## SnS2 in Fd-3m, (001)-oriented surface, 5.3-Å-thick slab
LDA results
remark: doubtful: it includes the strain energy of another functional's geometry
surface energy: 0.49 J/m²

## PbSO3 in P21/m
PBE results
lattice constant a: 4.560 Å
lattice constant b: 5.414 Å
lattice constant c: 6.533 Å
density: 6.183 g/cm³
mean distance to the nearest neighbour: 1.759 Å
β of the conventional cell: 106.9 °
lab value: a = 4.542, b = 5.333, c = 6.413 Å (single crystal, X-ray diffraction, on the paper's own axes), density = 6.4 g/cm³ (scotlandite, monoclinic, calculated from X-ray cell)

## SiGeC2 in P-4m2
PET-OMAD-S (machine-learned potential) results
volume: 11.1 Å³ per atom

## NbW2CN2 in P-6m2, bismuth-on-tungsten substitution, -2.4% biaxial strain in the (0001) plane (indexed on the ordered cell), 1 in 8
PBE results
density of states within about 0.4 eV of the Fermi level: 0.298 states/eV per atom